DFT results

InAs in P63/mmc
functional: GGA-PBEsol
density of states within about 0.2 eV of the Fermi level: 0.431 states/eV per atom
mean Fermi velocity: 7.503 10⁵ m/s

NaLiNb2O6 in R3, +1% (0001) biaxial strain
functional: GGA-PBEsol
volume: 11.5 Å³ per atom

hafnium titanate in Pmn21, 2 GPa
functional: PET-OMat-S (machine-learned potential)
volume: 11.6 Å³ per atom

γ-Si3N4 in Fd-3m, at 15 GPa
functional: r2SCAN meta-GGA
enthalpy relative to the P63/m structure: -23.96 meV/atom

Hf2ZrNiSi4 in Pm, -1% uniaxial strain along [010]
functional: GGA-PBEsol
density of states within about 0.2 eV of the Fermi level: 0.502 states/eV per atom
energy relative to the unstrained cell: 0.712 meV/atom
uniaxial stress, positive in tension: -1.403 GPa

WMoS4, freestanding sheet, in-plane strain: +1%, biaxial
functional: GGA-PBE
mean distance to the nearest neighbour: 2.420 Å
height between the outermost atoms: 3.112 Å
shortest distance from W to its first shell of neighbours: 2.417 Å
longest distance from W to its first shell of neighbours: 2.425 Å

Cd3In2GeO8 in Cm, -1.5% (001) biaxial strain, out-of-plane dimension fixed
functional: GGA-PBEsol
mean distance to the nearest neighbour: 2.020 Å
shortest distance from O to its first shell of neighbours: 1.779 Å
longest distance from O to its first shell of neighbours: 2.230 Å

Ge2SeTe in P4/mmm
functional: GGA-PBEsol
bulk modulus: 51 GPa
experiment: Ge2SeTe (alloy, R3m): bulk modulus = 43 GPa (synchrotron powder XRD in a diamond anvil cell)

K2Au2GeSe4 in Fddd
functional: SevenNet-l3i5+D3(BJ) (machine-learned potential)
formation energy: -0.60 eV per atom

Sn2GeSe6 in P-31m
functional: DFT-LDA
volume: 24.1 Å³ per atom

Co3Bi2S2 in C2/m
functional: GGA-PBE
magnetic moment: 0.14 μB per atom

tantalum pentoxide in Pmmn
functional: GGA-PBEsol
remark: doubtful: it includes the strain energy of another functional's geometry
formation energy: -2.89 eV per atom
experiment: Ta2O5 (phase not stated): formation enthalpy = -486 kcal/mol, or -3.011 eV/atom (298 K)